Sc2HfInC (space group P4/mmm), +1.5% uniaxial strain along [110] by HSE => density of states within about 0.2 eV of the Fermi energy 0.327 states/eV per atom, strain energy E_s 2.795 meV per atom, uniaxial stress (+ tensile, − compressive) 3.189 GPa
Ga3P2As (space group P3m1), +1.5% biaxial strain in the (0001) plane by r²SCAN0 => computed smallest valence-to-conduction band gap at the same k-point 2.817 eV
Nb2RhNiCu2Al2 (space group P-4m2) by r²SCAN => electrical resistivity at 300 K 67.7 micro-ohm cm
BeZn3S2Te2 (space group Amm2) by r²SCAN => E_f -0.70 eV atom⁻¹
Ca4Si2Se7S (space group Pm) by GGA-PBEsol => ε_s 13.3
HfSnPt2Se8 (space group P2/m) by r²SCAN+D3(BJ) => shortest Se–neighbor distance in the first coordination shell 2.516 Å, d_max from Se to its first coordination shell 2.694 Å
SiSTe (space group R-3m) by optB86b-vdW => computed bandgap 0.00 eV
AgZn2I5 (space group P1) by GGA-PBEsol => computed bandgap 2.37 eV
Cs2KRuH6 (space group Fm-3m) by GGA-PBEsol => magnetic moment 0.10 μB per atom
Mg2CdZnO4 (space group P4mm), -3% biaxial strain in the (001) plane by HSE => computed bandgap 1.67 eV
RhAg4 (space group I4/m), -1.2% uniaxial strain along [001] by PET-OMat-S (machine-learned potential) (remark: without LO-TO splitting) => highest phonon wavenumber at q = 0 (without LO–TO splitting) 164 cm⁻¹
BaMgAlSn2 (space group I-4m2) by MS2 => density of states within about 0.2 eV of the Fermi energy 0.431 states/eV per atom
Y2SiSe (space group I41/amd) by GGA-PBEsol => lowest optical phonon frequency at Γ (imaginary shown as negative) 93.32 cm⁻¹
ZrNiGe2 (space group P4/nmm) by LDA => volume per atom 15.5 Å3/atom
C40 tantalum disilicide, at 10 GPa by HSE => computed bandgap 0.00 eV [measured: TaSi2 (P6222) at ambient pressure: band gap = 0 eV (a metal, no gap)]
Mn2Ge (space group P63/mmc), +1% biaxial strain in the (0001) plane by OFR2 => magnetic moment 1.49 μB per atom
Cs2WO2F4 (space group C2/m) by LDA (remark: doubtful: it includes the strain energy of another functional's geometry) => E_f -2.80 eV atom⁻¹
YV2Sn2 (space group I4/mmm), on the lattice of YV2Ge2 by AM05 => density of states within about 0.2 eV of the Fermi energy 0.468 states/eV per atom
IrWO4 (space group I41md) by PBEsol+SOC => density of states within about 0.4 eV of the Fermi energy 0.450 states/eV per atom, max. atomic spin moment m_s 0.000 μ_B
K2LaRuO6 (space group Fm-3m) by GGA-PBEsol => compression modulus 114 GPa
GeAlSbSe (space group P3m1) by HSE06+D3(BJ) => computed bandgap 0.94 eV
Al5P3As2 (space group Imm2) by HSE => computed smallest valence-to-conduction band gap at the same k-point 2.178 eV
Ga3AlAs2Sb2 (space group R3m) by MACE-MPA-0 (machine-learned potential) => compression modulus 52 GPa
LiGaSeS (space group I212121), -0.75% biaxial strain in the (001) plane by HSEsol => lowest optical phonon frequency at Γ (imaginary shown as negative) 88.16 cm⁻¹
Mg2AuCu3 (space group R-3m) by SevenNet-0 (machine-learned potential) => compression modulus 100 GPa
Li2MgZnBi2 (space group P-4m2), on the lattice of Li2MgZnSb2 by HSE (remark: without LO-TO splitting) => highest phonon wavenumber at q = 0 (without LO–TO splitting) 355 cm⁻¹
KMg4SbBi2 (space group P4/mmm) by PET-OMAD-S (machine-learned potential) (remark: without LO-TO splitting) => highest phonon wavenumber at q = 0 (without LO–TO splitting) 258 cm⁻¹
Cd4ZnSe2Te3 (space group Imm2) by Stillinger-Weber (force field) => G_Hill 23.19 GPa, polycrystalline Young's modulus (Hill) 59.97 GPa, Poisson's ratio (Hill) 0.293, speed of sound (longitudinal, polycrystalline) 3.696 km/s, isotropic aggregate V_S 2.000 km/s, Debye temperature from elastic constants 213.3 K
ZnInAl (space group P4/nmm) by r²SCAN (remark: doubtful) => density of states within about 0.4 eV of the Fermi energy 0.312 states/eV per atom
NiB4 (space group R-3m) by r²SCAN => a-axis lattice constant 2.903 Å, lattice constant c 14.95 Å, theoretical density 4.653 g cm⁻³, ⟨d_NN⟩ 1.754 Å, shortest B–neighbor distance in the first coordination shell 1.676 Å, d_max from B to its first coordination shell 2.085 Å
Rb4AuBr3 (space group Cmmm) by PET-OMat-S (machine-learned potential) => Debye temperature from elastic constants 116.7 K
zircon-type hafnium orthosilicate, -2% uniaxial strain along [110] by GGA-PBEsol => volume per atom 10.7 Å3/atom [measured: unstrained HfSiO4 (I41/amd): volume = 10.73 Å³/atom (diffraction)]